Simulation summary

Compound & Symmetry & System & Method & Calculated widest gap near the Fermi level [eV] & Calculated gap between filled and empty levels [eV] & lab value \\
\hline
lithium zinc thiophosphate (LiZnPS$_4$) & I$\bar{4}$ & - & DFT-HSE06 & 3.904 & 3.904 & optical gap = 3.38 eV (at an unstated temperature) \\
BiSb3Se2Te4 & - & neutral Sb-on-Se antisite (next to 1 Bi and 5 Sb) in a sheet, 20-atom cell & HSEsol & 0.482 & 0.000 & - \\